First-principles data

| compound | symmetry | system | method | result | measured |
|---|---|---|---|---|---|
| monoclinic SnTiZrS₆ | Cm, no. 8 | - | DD-r2SCANH | calculated energy band gap 1.3 eV | - |
| orthorhombic Zr₃ScN₄ | Cmmm, no. 65 | - | PET-OMat-S (machine-learned potential) | isotropic shear modulus μ (Hill approximation) 144.3 GPa; Hill-averaged Young's modulus 356.9 GPa; ν_VRH 0.236; longitudinal wave speed c_L in a polycrystal 8.021 km/s; transverse acoustic velocity v_T in polycrystalline form 4.713 km/s; Debye temperature from elastic wave velocities 680.0 K | - |
| rhombohedral NiCo₂Ge₂ | R3m, no. 160 | - | AM05 | near-Fermi-level density of states (DOS, window half-width ≈ 0.2 eV) 0.502 states/eV per atom | - |
| B3 BeS | - | -1% biaxial strain in the (110) plane | DFT (PBEsol) | E(ε) − E(0) 2.193 meV atom⁻¹; average in-plane normal stress (+ tensile, − compressive) -2.259 GPa | - |
| YScCdAg | F-43m | - | optB88-vdW | mean atomic volume 23 Å^3/atom | - |
| orthorhombic CaSO₂ | Aea2, no. 41 | - | DFT-LDA | ΔE_f -2.1 eV/atom | - |
| A15 AuTa₃ | - | +1% uniaxial strain along [001] | r2SCAN meta-GGA | near-Fermi-level density of states (DOS, window half-width ≈ 0.2 eV) 1.383 states/eV per atom; E(ε) − E(0) 1.840 meV atom⁻¹; uniaxial normal stress (compression negative) 3.464 GPa | - |
| monoclinic ordered Ge₀.₂₅Si₀.₇₅ | P2/m, no. 10 | - | r2SCAN meta-GGA | mean atomic volume 21 Å^3/atom | - |
| orthorhombic ZnNiRhCa₂ | Imm2, no. 44 | at 9 GPa | PET-OMat-S (machine-learned potential) | mean atomic volume 18 Å^3/atom | - |
| tetragonal WO₃ | P4̄2₁m, no. 113 | -1.5% biaxial strain in the (001) plane | B3LYP | mean atomic volume 14 Å^3/atom | unstrained WO3 (P21/c): volume = 13.24 Å³/atom (diffraction) |
| tetragonal Al₂Co₃V | P4/mmm, no. 123 | -2.4% uniaxial strain along [001] | DFT (PBEsol) | mean atomic volume 11 Å^3/atom | - |
| tetragonal Ga₃CuSb₂Se₂ | P4̄m2, no. 115 | - | PBEsol+D3(BJ) | mean atomic volume 24 Å^3/atom | - |
| Ba3S2Te | P-3m1 | - | r2SCAN meta-GGA | lowest zone-center optical phonon frequency (negative if imaginary) 58.65 cm⁻¹; κ_l,avg (300 K) 2.809 W/(m K); lattice thermal conductivity perpendicular to the c axis at 300 K 2.702 W/(m K); κ_L,c(300 K) 3.023 W/(m K); directionally averaged lattice thermal conductivity at 300 K without isotope scattering 2.827 W/(m K) | - |
| monoclinic ordered PtS₀.₅Se₁.₅ | Cm, no. 8 | at 4 GPa | HSE06+D3(BJ) | mean atomic volume 18 Å^3/atom | - |
| orthorhombic ordered Ge₀.₂₅Sn₀.₇₅ | Cmme, no. 67 | - | r2SCAN meta-GGA | ρ 5.251 g/cc; mean nearest-neighbour distance 2.688 Å; unit cell dimension a 4.503 Å; unit-cell parameter b 11.22 Å; length of lattice vector c 10.73 Å; average nearest-neighbor distance around Sn (CN = 4) 2.804 Å | - |
| orthorhombic AlLi₂ | Cmmm, no. 65 | - | PET-OMAD-S (machine-learned potential) | lowest zone-center optical phonon frequency (negative if imaginary) 119.1 cm⁻¹ | - |